DFT results

We ran DFT-r2SCAN on Y3SnN in Pm-3m and found that its transport spin polarization (negative if minority spins dominate) is 0.00 %, its minimum plasma energy ħω_p over all directions is 4.17 eV, its maximum directional plasma frequency ωp,max is 4.17 eV, its resistivity × mean free path (ρλ) is 14.9 10⁻¹⁶ Ω m², its resistivity–mean free path product along the most favorable axis is 14.9 10⁻¹⁶ Ω m² and its resistivity × electron MFP, worst axis is 14.9 10⁻¹⁶ Ω m².
We ran DFT-r2SCAN on magnesium boronitride (Mg3BN3) in P6_3cm and found that its heat of formation is -1.04 eV atom⁻¹.
We ran DFT-PBEsol on ScZr3N in Pm-3m (wavelength: 633, thickness: 10) and found that its volume-normalized absorption cross-section of a small spherical particle in water, averaged over λ = 400–700 nm is 13.4 μm² per μm³, its volume-normalized absorption cross-section of a small spherical particle in water, averaged over λ = 700–1350 nm is 6.1 μm² per μm³ and its mean imaginary relative permittivity ε″ due to interband transitions in the 800–2500 nm range is 33.8.
When ZrSeS in P3m1 is calculated with r2SCAN+D4, the modulus of elasticity in shear is 22 GPa and the Young modulus is 54 GPa.
When luzonite Ga3AlAs4 in P-43m is calculated with Boltzmann equation in r2SCAN, the proportion of κL due to wave-like phonon tunnelling at room temperature (Boltzmann equation, r2SCAN) is 0.74 %, the ratio of κL in the most conductive direction to that in the least conductive at room temperature (Boltzmann transport, r²SCAN) is 1.00, the worst-direction phonon thermal conductivity kph at room temperature (Boltzmann transport, r2SCAN) is 35.59 W/(m·K), the average phonon broadening relative to mode frequency at room temperature from the BTE with the r2SCAN functional is 0.36 % and the isotropic average of the lattice thermal conductivity at room temperature at the r2SCAN level is 35.59 W/(m·K).
When SrIn2O4 in Pnma is calculated with DFT-r2SCAN, the density is 6.81 g/cm³, the energy above the convex hull of competing phases is -65 meV atom⁻¹ and the atomisation energy per atom is 4.79 eV atom⁻¹.
We ran TASK on orthorhombic strontium digermanide and found that its computed electronic band gap is 1.03 eV.
When melilite-type Ca2ZnGe2O7 is calculated with HSE06 with spin-orbit coupling, the computed electronic band gap is 4.91 eV.
We ran strained cells' levels (r2SCAN, without spin-orbit coupling) on Mg2Sn2As3P in C2 (temperature: 900, bands: hse06, carriers: electrons, doping: 19) and found that its electron deformation potential is 4.3 eV.
When Zr2NiAl3 (11-20) in R-3m (no spin) is calculated with DFT-PBEsol, the γ_surf is 2.03 J m⁻².
We ran DFT-r2SCAN on ZnNi4O5 in C2/m and found that its total magnetic moment per atom is 0.00 Bohr magnetons per atom.
We ran DFT-r2SCAN on Na5Zr2F13 in C2/m and found that its volume per atom is 13.2 Å³/atom. Measurements on it find a volume of 13.34 Å³/atom (diffraction).
When zircon-type hafnium orthosilicate is calculated with r2SCANh, the total magnetic moment per atom is 0.00 Bohr magnetons per atom.
We ran DFT-HSE06 on Bi2MoO6 in Aea2 and found that its total (electronic + ionic) dielectric constant is 36.3.
We ran DFT-HSE06 on orthorhombic nickel orthoarsenate and found that its mean free path above which phonons carry half of the heat at room temperature (Boltzmann transport, HSE06) is 68.5 nm and its relative contribution of four-phonon processes to the scattering of heat-carrying modes at room temperature, from the Boltzmann transport equation with HSE06 is 2.8 %.
We ran r2SCAN+U on olivine FePO4 in Pnma and found that its maximum atomic magnetic moment μ_max is 3.97 μB, its saturation magnetization is 0.00 T and its min(E_non-FM) − EFM is -56 meV per magnetic atom. In experiments on it, the ordered moment is 4.15 μB (for Fe, at 2 K, by neutron diffraction, on a powder).